Calculated properties

formula; space group; system; functional; remark; result; experimental value
rock salt PuTe; -; -; DFT (PBEsol); -; "electronic DOS in a window of about ±0.2 eV centered on the Fermi energy 4.008 states/eV per atom; Fermi-surface average of vF 0.639 10⁵ m/s; DOS spin polarization near EF 94.25 %; largest local spin magnetic moment μ_spin 5.233 Bohr magnetons"; -
Ge2Rh5Si(100) surface; Pbam, no. 55; slab thickness = 5.4 Å; HISS; doubtful: it includes the strain energy of another functional's geometry; specific surface energy 1.96 J/m2; -
L12 Ni3Pt(311) surface; -; slab thickness = 4.3 Å; HISS; doubtful; vacuum work function 4.76 eV; -
rock salt TeY; -; -; optPBE-vdW; -; mean atomic volume 29.7 Å³/atom; volume 28.57 Å³/atom (diffraction)
CNS2Sc4; P2/m, no. 10; -; hybrid DFT (HSE06); -; electronic DOS in a window of about ±0.4 eV centered on the Fermi energy 0.212 states/eV per atom; -
As3GeV12; Fm-3, no. 202; -; PET-OMat-S (machine-learned potential); -; mean atomic volume 13.3 Å³/atom; -
S7Se3W5; -; nitrogen substituting for sulfur (site 3 of 7) in a sheet, substitution level 1/14; DFT (PBEsol); doubtful; "total spin moment ms of the cell 0.333 Bohr magnetons; largest local spin magnetic moment μ_spin 0.062 Bohr magnetons"; -
Cu3Ni4(100) surface; I4/mmm, no. 139; slab thickness = 6.2 Å; hybrid DFT (HSE06); -; calculated VBM–CBM gap 0.00 eV; -
GaHgITe; -; germanium substituting for gallium in a sheet, substitution level 1/9; HISS; doubtful; total spin moment ms of the cell 1 Bohr magnetons; -
AsCo2Fe2P3Pd4; Fmm2, no. 42; -; DFT (PBEsol); -; "polycrystalline longitudinal sound velocity 5.616 km/s; isotropic aggregate VS 2.618 km/s; Debye temperature from elastic constants 377.5 K"; -
Bi2Te3; -; bromine substituting for tellurium (site 2 of 3) in a sheet, substitution level 1/18; DFT-LDA; doubtful; vacuum work function 4.28 eV; -
GeO4Si(010) surface; Cmmm, no. 65; slab thickness = 12.3 Å; PBEsol+D3; -; CBM depth below vacuum 5.46 eV; -
AlCOY; R-3m, no. 166; -; DFT (PBEsol); -; mean atomic volume 13.2 Å³/atom; -
Cs2TeCl4Br2; I4/mmm; (100) surface, 11.3 Å film; DFT (r2SCAN); -; calculated VBM–CBM gap 2.67 eV; -
YScN2; C2/m; neutral Y interstitial, 32-atom cell, from the pure elements; r2SCAN+D3(BJ)-ATM; doubtful: it includes the strain energy of another functional's geometry; E_f 7.64 eV; -
Cd2SSe; Pmm2, no. 25; mercury substituting for cadmium (site 5 of 6), substitution level 1/16; optB88-vdW; doubtful: it includes the strain energy of another functional's geometry; substitution energy E_sub 1.05 eV; -